Simulation summary

Y-Ga compound Y5Ga3 (P6_3/mcm) / DFT-PBEsol / cell volume per atom: 25.3 Å³ per atom [expt.: Y5Ga3 (P4/ncc): volume 25.85 Å³/atom (diffraction)]
AgB2LiS4 (I-4) / PET-MAD-S 1.6+D3(BJ) (machine-learned potential) / cell volume per atom: 15.3 Å³ per atom
Hf3Ru4Zn (R-3m), +3% biaxial strain in the (0001) plane / DFT-r2SCAN / cell volume per atom: 16.5 Å³ per atom
Al2AsB3P4 (R3m) / SevenNet-l3i5 (machine-learned potential) / cell volume per atom: 15.1 Å³ per atom
Ba2HfS4 (Pbam) / DFT-PBEsol / cell volume per atom: 26.5 Å³ per atom
CuAlF4 (copper aluminum fluoride) (P-43m), pressurized to 4 GPa / DFT-PBEsol / cell volume per atom: 12.9 Å³ per atom
ordered Sn0.5Ge1.5C3 (Imm2) / GFN1-xTB (tight binding) / cell volume per atom: 10.9 Å³ per atom
Ba2CoCuN2 (barium cobalt copper nitride) (Pmmm) / DFT-PBEsol / cell volume per atom: 18.4 Å³ per atom
UWN4 (uranium tungsten nitride) (P4/mmm) / SG4 / cell volume per atom: 10.7 Å³ per atom
ordered Si0.5Sn0.25Ge0.25 (C2/m) / GFN1-xTB (tight binding) (remark: doubtful: a label or description may not fit the structure that was computed) / cell volume per atom: 25.6 Å³ per atom
Pd-Co-Pt-Ni compound Pd3CoPtNi5 (Pm) / DFT-PBEsol / cell volume per atom: 12.3 Å³ per atom
KNaTa2O6 (potassium sodium tantalum oxide) (Amm2), (100) in-plane biaxial strain of +3% / SevenNet-0 (machine-learned potential) / cell volume per atom: 13.4 Å³ per atom
Ti-Pd-Ag compound TiPd2Ag4 (C2/m) / PET-OMat-S (machine-learned potential) / cell volume per atom: 16.7 Å³ per atom
MgTiF6 (magnesium titanium fluoride) (P-31c) / SevenNet-0 (machine-learned potential) / cell volume per atom: 13.2 Å³ per atom
CSi (P3m1), +2% [1-100] uniaxial strain / DFT-PBEsol / cell volume per atom: 10.5 Å³ per atom [expt.: unstrained CSi (R3m): volume 10.33 Å³/atom (diffraction)]
Pt4AgPdGe2 (platinum silver palladium germanide) (Cm) / DFT-HSE06 / cell volume per atom: 15.5 Å³ per atom
SrS (strontium sulfide) (Pm-3m) / AFQMC / cell volume per atom: 23.8 Å³ per atom [expt.: SrS (Fm-3m): volume 27.27 Å³/atom (diffraction)]
Ta-Ir compound Ta9Ir (C2/m), -2% [010] uniaxial strain / DFT-r2SCAN / cell volume per atom: 17.5 Å³ per atom
RhC6N6H3 (P-31m), +1.2% biaxial strain in the (0001) plane / rVV10 (remark: doubtful: it relaxed to a cell whose proportions differ from the given one's by over 8%) / cell volume per atom: 13.8 Å³ per atom
ScV2Si4 (scandium vanadium silicide) (I4/mmm), pressurized to 8 GPa / PET-OMAD-S (machine-learned potential) / cell volume per atom: 12.9 Å³ per atom
Nb-Mo compound Nb2Mo5 (C2/m), (001) in-plane biaxial strain of -3% / DFT-r2SCAN / cell volume per atom: 15.7 Å³ per atom
Co-Pt-Al compound CoPtAl2 (R3) / SevenNet-l3i5 (machine-learned potential) / cell volume per atom: 13.4 Å³ per atom
F6GeK2Mn (R-3), (0001) in-plane biaxial strain of -1% / DFT-HSE06 / cell volume per atom: 15.7 Å³ per atom
ScAuV2O7 (scandium gold vanadium oxide) (C2) / DFT-r2SCAN / cell volume per atom: 13.7 Å³ per atom
SnH4 (tin hydride) (I-43m) / HSE06+D3 (remark: doubtful: two programs disagree under rev-vdW-DF2) / cell volume per atom: 17.7 Å³ per atom
rhombohedral Bi (R-3m), +1.5% uniaxial strain along [11-20] / DFT-r2SCAN / cell volume per atom: 36.8 Å³ per atom [expt.: unstrained Bi (R-3m): volume 35.07 Å³/atom (78 K, diffraction)]
PtSe2Te2V (P-6m2) / rev-vdW-DF2 / cell volume per atom: 23.0 Å³ per atom
Sb4TeSe3Cl4 (P3m1), -0.8% biaxial strain in the (0001) plane / MACE-MPA-0+D3(BJ) (machine-learned potential) / cell volume per atom: 30.0 Å³ per atom
U-Ga compound UGa2 (P6/mmm) / DFT-PBEsol (remark: doubtful: the cell's symmetry or starting geometry may have kept it from a lower structure) / cell volume per atom: 18.0 Å³ per atom [expt.: volume 20.52 Å³/atom (diffraction)]
NbTe4 (niobium telluride) (P4/mcc), +0.75% [001] uniaxial strain / DFT-r2SCAN / cell volume per atom: 30.4 Å³ per atom [expt.: unstrained NbTe4 (P4/mcc): volume 28.88 Å³/atom (diffraction)]
EuAgTeF (P4/nmm), +3% uniaxial strain along [110] / MACE-MPA-0 (machine-learned potential) / cell volume per atom: 22.9 Å³ per atom
Hf4Ta4MnRu7 (P-43m) / DFT-PBEsol / cell volume per atom: 15.8 Å³ per atom